Calculated properties

We ran GGA-PBEsol on BiF3 (Pnma, #62) (biaxially strained by -1% in the (001) plane) and found that its cell volume per atom is 13.2 Å3/atom. In experiments on unstrained BiF3 (Fm-3m), the volume is 12.10 Å³/atom (295 K, diffraction). We ran SevenNet-l3i5 (machine-learned potential) on delafossite CuInO2 (R-3m) and found that its cell volume per atom is 14.2 Å3/atom. Experiment gives it a volume of 13.60 Å³/atom (diffraction). We ran DFT-LDA on cubic diamond (C) and found that its cell volume per atom is 5.5 Å3/atom. As measured, C (Fd-3m) has a volume of 5.67 Å³/atom (diffraction). We ran MACE-MPA-0+D3(BJ) (machine-learned potential) on LuAlO3 (Cm, #8) and found that its cell volume per atom is 11.0 Å3/atom. When Ta3VSe10 (Cm, #8) is calculated with GGA-PBEsol, the cell volume per atom is 28.1 Å3/atom. When rock-salt CdO (8 GPa) is calculated with r²SCAN, the cell volume per atom is 12.6 Å3/atom. In experiments on CdO (Fm-3m) at ambient pressure, the volume is 12.94 Å³/atom (diffraction). We ran PBE+U on Cu2ScAlO4 (C2/m, #12) and found that its cell volume per atom is 11.7 Å3/atom. We ran GGA-PBE on CdHgS2 (P3m1, #156) (under uniaxial strain of -1% in the [0001] direction) and found that its cell volume per atom is 26.6 Å3/atom. When SbTaS2Se2 (P-6m2) (+1% uniaxial strain along [11-20]) is calculated with PBE+D3(BJ), the cell volume per atom is 21.9 Å3/atom. When NbMoAl10 (R-3, #148) is calculated with PET-OMat-S (machine-learned potential), the cell volume per atom is 15.8 Å3/atom. We ran r²SCAN on Ge-IV and found that its cell volume per atom is 21.2 Å3/atom. Measurements on Ge (Fd-3m) find a volume of 22.64 Å³/atom (298 K, diffraction). We ran PET-OMat-S (machine-learned potential) on Ba3HfTi2O9 (Pmm2, #25) (biaxially strained by -2.4% in the (100) plane) and found that its cell volume per atom is 13.5 Å3/atom. When Mg3ZnO4 (Cmmm, #65) (biaxially strained by -2% in the (001) plane) is calculated with GGA-PBEsol, the cell volume per atom is 9.2 Å3/atom. When SrZn2Ge2 (I4/mmm, #139) (under uniaxial strain of +1% in the [100] direction) is calculated with r²SCAN, the cell volume per atom is 20.4 Å3/atom. We ran TPSS on In2AlAsSb2 (F222) (+3% biaxial strain in the (001) plane) and found that its cell volume per atom is 25.6 Å3/atom. We ran GGA-PBE on NbTiCSi (P4/mmm, #123) (4.5 GPa) and found that its cell volume per atom is 13.4 Å3/atom. When Sn3Si5 (P-43m, #215) is calculated with GFN1-xTB (tight binding), the cell volume per atom is 25.6 Å3/atom. We ran GGA-PBEsol on MnCdNF (P-6m2) (at 5 GPa) and found that its cell volume per atom is 14.2 Å3/atom. When fluorite-type SnO2 is calculated with r²SCAN, the cell volume per atom is 10.9 Å3/atom. In experiments on SnO2 (P42/mnm), the volume is 11.97 Å³/atom (diffraction). When MoAsI (P-6m2, #187) is calculated with DFT-LDA, the cell volume per atom is 20.5 Å3/atom. When WMoO6 (P4/n, #85) (under uniaxial strain of +2% in the [100] direction) is calculated with GGA-PBEsol, the cell volume per atom is 13.7 Å3/atom. When Ba2TiSnO6 (Pmm2, #25) (3 GPa) is calculated with GGA-PBE, the cell volume per atom is 13.8 Å3/atom. We ran GGA-PBEsol on LiCrPBr (P3m1, #156) (biaxially strained by +3% in the (0001) plane) and found that its cell volume per atom is 18.1 Å3/atom. When NbMoS2Se2 (P-6m2, #187) is calculated with PBE+D3(BJ), the cell volume per atom is 19.1 Å3/atom.